{"compound": "Ti3GaC", "space_group": "Pm-3m", "method": "PET-OMat-S (machine-learned potential)", "lowest optical phonon at the zone centre (negative if imaginary) [cm⁻¹]": 167.5}
{"compound": "Au3Cd2", "space_group": "I4/mmm, no. 139", "method": "PBEsol", "remark": "doubtful: it relaxed to a cell whose proportions differ from the given one's by over 8%", "lowest optical phonon at the zone centre (negative if imaginary) [cm⁻¹]": 50.62}
{"compound": "3R-WS2", "space_group": "R3m", "system": "+3.6% shear strain between [11-20] and [1-100]", "method": "r2SCAN+D3(BJ)", "lowest optical phonon at the zone centre (negative if imaginary) [cm⁻¹]": 296.4}
{"compound": "YAP (YAlO3)", "system": "under 9 GPa pressure", "method": "r2SCAN", "lowest optical phonon at the zone centre (negative if imaginary) [cm⁻¹]": 138.8, "mean electronic relative permittivity": 3.854, "long-wavelength refractive index (mean over directions)": 1.963, "measured": "YAlO3 (orthorhombic distorted perovskite (Pbnm), Pnma) at ambient pressure: electronic permittivity 3.677 (single crystal, along a, 300 K, spectroscopic ellipsometry); YAlO3 (orthorhombic, Pnma) at ambient pressure: refractive index 1.938 (single crystal, at 589 nm, birefringent)"}
{"compound": "CdBeSSe", "space_group": "P3m1, no. 156", "method": "r2SCAN+D3(BJ)", "lowest optical phonon at the zone centre (negative if imaginary) [cm⁻¹]": 26.78, "mean electronic relative permittivity": 5.582, "long-wavelength refractive index (mean over directions)": 2.363, "birefringence (extraordinary less ordinary index)": 0.122}
{"compound": "Sr2LuPO6", "space_group": "Fm-3m, no. 225", "method": "PBEsol", "lowest optical phonon at the zone centre (negative if imaginary) [cm⁻¹]": 51.64, "mean electronic relative permittivity": 4.157, "long-wavelength refractive index (mean over directions)": 2.039, "birefringence (extraordinary less ordinary index)": 0.000}
{"compound": "NbAl2", "space_group": "P6/mmm, no. 191", "method": "r2SCAN", "lowest optical phonon at the zone centre (negative if imaginary) [cm⁻¹]": 112.0}
{"compound": "TaPd2", "space_group": "Immm, no. 71", "system": "under biaxial strain of +3.6% in the (001) plane, other dimensions fixed", "method": "PBEsol", "lowest optical phonon at the zone centre (negative if imaginary) [cm⁻¹]": 98.86}
{"compound": "HfTiAl4", "space_group": "F-43m", "method": "PBEsol", "lowest optical phonon at the zone centre (negative if imaginary) [cm⁻¹]": 136.7}
{"compound": "Al3BN3P", "space_group": "P3m1, no. 156", "system": "keeping the Ga3BN3P lattice", "method": "PET-OMat-S (machine-learned potential)", "lowest optical phonon at the zone centre (negative if imaginary) [cm⁻¹]": 133.7}
{"compound": "Pt3Se4Te2", "space_group": "P3m1, no. 156", "system": "+1.6% [11-20] uniaxial strain", "method": "rVV10", "lowest optical phonon at the zone centre (negative if imaginary) [cm⁻¹]": 28.66}
{"compound": "D03 Fe3Ge", "system": "-2.4% [111] uniaxial strain", "method": "MACE-MPA-0 (machine-learned potential)", "lowest optical phonon at the zone centre (negative if imaginary) [cm⁻¹]": 194.3}